hexagonal Mo4SnPN2 (P-6m2) by AM05 -> volume 13.6 Å³/atom
tetragonal ordered MgS0.2Se0.8 (I4/mmm), under biaxial strain of +0.75% in the (001) plane by BLYP -> volume 21.6 Å³/atom
rhombohedral Pt3Te2 (R32) by r2SCAN meta-GGA -> volume 21.3 Å³/atom
HfAs (R3m) by DFT-LDA -> volume 18.9 Å³/atom
tetragonal RbKLi2Se2 (P4mm), under biaxial strain of -1.5% in the (110) plane by MACE-MPA-0 (machine-learned potential) -> volume 25.4 Å³/atom
half-Heusler HfPdSn, at 1 GPa by DFT (PBEsol) -> volume 20.6 Å³/atom; vs experiment: HfPdSn (F-43m) at ambient pressure: volume 20.83 Å³/atom (diffraction)
monoclinic Mg2Zn3HgO6 (C2) by r2SCAN meta-GGA -> volume 10.4 Å³/atom
Au5Ag (P-6m2) by vdW-DF -> volume 19.3 Å³/atom
Hf3Mn2In (Cmmm) by r2SCAN+rVV10 (remark: doubtful: a missing or small moment may come from starting with too little spin, or none) -> volume 17.4 Å³/atom
tetragonal Pd2Ni4ZnCd5 (I4/mmm), at 3 GPa by r2SCAN meta-GGA -> volume 14.6 Å³/atom
tetragonal ScZrBi (P4/nmm) by MACE-MPA-0 (machine-learned potential) -> volume 24.5 Å³/atom
B11 TiAg (P4/nmm) by optB88-vdW -> volume 17.3 Å³/atom; vs experiment: TiAg (P4/mmm): volume 17.17 Å³/atom (diffraction)
wurtzite InP (P6_3mc) by MACE-MPA-0 (machine-learned potential) -> volume 26.7 Å³/atom; vs experiment: InP (F-43m): volume 25.27 Å³/atom (diffraction)
monoclinic FrPtCl5F (Cm) by PET-MAD-S 1.6 (machine-learned potential) (remark: doubtful) -> volume 27.1 Å³/atom
orthorhombic La4Ni4As2SbP (Imm2) by MACE-MPA-0 (machine-learned potential) -> volume 21.1 Å³/atom
orthorhombic Co4ZrTaSi4 (Cmmm) by HSE06 hybrid DFT -> volume 12.7 Å³/atom
Ti3Si5 (P-62m) by DFT (PBEsol) -> volume 14.0 Å³/atom
cubic CH4 (I-43m), at 1.5 GPa by r2SCAN+D4 (remark: doubtful: the pseudopotential, basis or grid may have caused an error) -> volume 7.5 Å³/atom
Hf2S (P63/mmc), +2.4% uniaxial strain along [11-20] by DFT (PBEsol) -> volume 19.0 Å³/atom
cubic SrGeF6 (Fm-3m) by SevenNet-0 (machine-learned potential) -> volume 19.1 Å³/atom
tetragonal GaAlPN (P-4m2) by r2SCAN meta-GGA -> volume 15.1 Å³/atom
cubic MnCu4In (F-43m) by PET-OMat-S (machine-learned potential) -> volume 14.1 Å³/atom
monoclinic K2S2O5 (P2_1/m) by PET-MAD-S 1.6+D3(BJ) (machine-learned potential) -> volume 17.0 Å³/atom; vs experiment: volume 17.50 Å³/atom (diffraction)
tetragonal Mn2P (P4/nmm) by r2SCAN meta-GGA (remark: not the ground state) -> volume 12.3 Å³/atom; vs experiment: Mn2P (P-62m): volume 12.26 Å³/atom (diffraction)